{"compound": "Ba-Sn-Bi compound Ba2Sn3Bi4", "space_group": "P-1, triclinic", "method": "r²SCAN+rVV10", "bulk modulus B0 [GPa]": 36}
{"compound": "Sc-Zr-Ni compound ScZr2Ni", "space_group": "Cmcm, orthorhombic", "method": "r²SCAN", "bulk modulus B0 [GPa]": 89}
{"compound": "Sc-Ir-Pt compound ScIrPt2", "space_group": "P4/mmm, tetragonal", "method": "r²SCAN", "bulk modulus B0 [GPa]": 236}
{"compound": "yttrium zinc nitride Y4ZnN3", "space_group": "P63/mmc, hexagonal", "method": "r²SCAN", "bulk modulus B0 [GPa]": 110}
{"compound": "potassium sodium chromium oxide K3NaCr2O8", "space_group": "P-3m1, trigonal", "method": "r²SCAN", "bulk modulus B0 [GPa]": 35}
{"compound": "V2CoIrGe2", "space_group": "Pm", "method": "r²SCAN", "bulk modulus B0 [GPa]": 197}
{"compound": "barium europium zinc oxide BaEu2ZnO5", "space_group": "Pnma, orthorhombic", "method": "r²SCAN", "bulk modulus B0 [GPa]": 126}
{"compound": "magnesium iron cobalt carbide MgFeCo2C", "space_group": "C2/m, monoclinic", "method": "r²SCAN", "bulk modulus B0 [GPa]": 141}
{"compound": "Ge19P4Br4", "space_group": "P-43n, cubic", "method": "r²SCAN", "bulk modulus B0 [GPa]": 76}
{"compound": "Ca-Cu compound CaCu2", "space_group": "P6/mmm, hexagonal", "method": "r²SCAN", "bulk modulus B0 [GPa]": 59}
{"compound": "Zr-Co-Pt compound Zr2CoPt", "space_group": "Pmc21, orthorhombic", "method": "r²SCAN", "bulk modulus B0 [GPa]": 151}
{"compound": "Bi6GeTe10", "space_group": "R-3m, rhombohedral", "method": "r²SCAN+rVV10", "bulk modulus B0 [GPa]": 31}
{"compound": "thallium bismuth sulfide (TlBiS2)", "space_group": "R-3m, rhombohedral", "method": "r²SCAN+rVV10", "bulk modulus B0 [GPa]": 49, "experimental value": "bulk modulus = 37.65 GPa (powder, equation of state under pressure)"}
{"compound": "V-Pd compound V4Pd5", "space_group": "I4/mmm, tetragonal", "method": "r²SCAN", "bulk modulus B0 [GPa]": 165}
{"compound": "La4MgSi3O13", "space_group": "P63, hexagonal", "method": "r²SCAN", "bulk modulus B0 [GPa]": 126}
{"compound": "La2Fe2Ge2N", "space_group": "C2/m", "method": "r²SCAN", "bulk modulus B0 [GPa]": 84}
{"compound": "triiron aluminide (Fe3Al)", "space_group": "Immm, orthorhombic", "method": "r²SCAN", "bulk modulus B0 [GPa]": 158, "experimental value": "Fe3Al (Fm-3m): bulk modulus = 136 GPa (298 K, isothermal)"}
{"compound": "Ti5In4Al", "space_group": "P4/mmm", "method": "r²SCAN", "bulk modulus B0 [GPa]": 101}
{"compound": "vanadium tin carbide V3SnC2", "space_group": "P63/mmc, hexagonal", "method": "r²SCAN", "bulk modulus B0 [GPa]": 190}
{"compound": "Hf-Ru-Al compound Hf3Ru4Al", "space_group": "Pmmm, orthorhombic", "method": "r²SCAN", "bulk modulus B0 [GPa]": 212}
{"compound": "Nd3FeO6", "space_group": "Cmc21", "method": "r²SCAN+U", "bulk modulus B0 [GPa]": 136}
{"compound": "barium manganese antimonide BaMn2Sb2", "space_group": "I4/mmm, tetragonal", "method": "r²SCAN+rVV10", "bulk modulus B0 [GPa]": 42}
{"compound": "Bi2V3(PO4)6", "space_group": "P1, triclinic", "method": "r²SCAN+U", "bulk modulus B0 [GPa]": 68}
{"compound": "spinel tricobalt tetraselenide", "space_group": "Fd-3m, cubic", "method": "r²SCAN", "bulk modulus B0 [GPa]": 90}
{"compound": "C8H24F6N7NiP", "space_group": "P-1, triclinic", "method": "r²SCAN+rVV10", "bulk modulus B0 [GPa]": 17}
{"compound": "barium platinum zinc boride Ba2Pt6ZnB", "space_group": "R-3m, rhombohedral", "method": "r²SCAN", "bulk modulus B0 [GPa]": 88}
{"compound": "YRu2CP", "space_group": "Cmcm, orthorhombic", "method": "r²SCAN", "bulk modulus B0 [GPa]": 204}
{"compound": "Ta-W-Ru compound Ta4WRu3", "space_group": "I4/mmm, tetragonal", "method": "r²SCAN", "bulk modulus B0 [GPa]": 267}
{"compound": "Ba8Fe8O21", "space_group": "P1", "method": "r²SCAN+U", "bulk modulus B0 [GPa]": 102}
{"compound": "Y-Mg-Rh compound Y9Mg5Rh4", "space_group": "P4/mmm, tetragonal", "method": "r²SCAN", "bulk modulus B0 [GPa]": 59}
{"compound": "C6H7IO3", "space_group": "P21, monoclinic", "method": "r²SCAN+rVV10", "bulk modulus B0 [GPa]": 15}
{"compound": "Mg4Pd3Au2", "space_group": "C2/m", "method": "r²SCAN", "bulk modulus B0 [GPa]": 107}